Calculated properties

compound	space group	case	method	bulk elastic modulus [GPa]	lab value
sodium tungsten molybdenum oxide (NaWMoO6)	No. 216	-	DFT (PBE)	213	-
Ni-Zr-Sn compound Ni2ZrSn	No. 225	-	DFT (PBE)	148	-
tantalum chromium boride (Ta2CrB6)	No. 191	-	r2SCAN meta-GGA	275	-
K2CrB2O6	No. 166	-	r2SCAN+rVV10	97	-
europium rhenium ruthenium boride (EuRe2Ru2B4)	No. 81	-	DFT (PBE)	229	-
sodium iridium silicide (NaIr2Si2)	No. 139	no spin	r2SCAN meta-GGA	142	-
double perovskite Ba2MgWO6	Fm-3m	-	DFT (PBE)	122	bulk modulus = 137 GPa (powder, high-pressure equation of state)
HgBr2 (mercuric bromide)	No. 36	-	r2SCAN+rVV10	12	-
Ti-W compound TiW2	No. 139	-	r2SCAN meta-GGA	224	-
KHg2TaF6	Fm-3m	-	r2SCAN meta-GGA	16	-
Li4Mo3O11	C2	-	r2SCAN meta-GGA	27	-
Au-In compound Au5In	No. 155	-	r2SCAN meta-GGA	137	-
La2Pt	R-3m	-	r2SCAN meta-GGA	24	-
ArTl2F6	No. 225	-	r2SCAN meta-GGA	81	-
Ni-Ga compound Ni9Ga	No. 38	-	DFT (PBE)	190	-
rock-salt cesium fluoride	-	-	r2SCAN+rVV10	29	bulk modulus = 25 GPa
gadolinium vanadium ruthenium silicide (GdVRu4Si3)	No. 129	-	r2SCAN meta-GGA	199	-
Pd-Au-Sn compound PdAuSn2	No. 164	-	r2SCAN meta-GGA	103	-
gadolinium copper oxide (GdCuO2)	No. 166	-	DFT (PBE)	111	-
KLi2Be3P3	P21/m	-	r2SCAN+rVV10	46	-
tantalum ruthenium iridium boride (Ta3Ru2IrB3)	No. 51	-	DFT (PBE)	294	-
TlAs2O6	No. 162	-	r2SCAN+rVV10	105	-
MoFeBe	Cmcm	-	r2SCAN meta-GGA	205	-
thallium lanthanum fluoride (TlLaF4)	No. 141	-	r2SCAN+rVV10	69	-
rubidium cadmium zinc antimonide (RbCd2Zn2Sb3)	No. 194	-	r2SCAN+rVV10	35	-
TiMoC2	P63/mmc	no spin	r2SCAN meta-GGA	317	-
PdRb4C16Br6	No. 8	-	r2SCAN+rVV10	54	-
lanthanum nickel platinum antimonide (La4NiPtSb4)	No. 187	-	r2SCAN meta-GGA	74	-
orthorhombic antiperovskite Ca3AsN	-	-	r2SCAN+rVV10	67	-
BaAlF5	P21	-	r2SCAN meta-GGA	53	-
gadolinium nickel hydride (GdNi5H3)	No. 157	-	r2SCAN meta-GGA	143	-
NaO (sodium peroxide)	No. 189	-	DFT (PBE)	48	-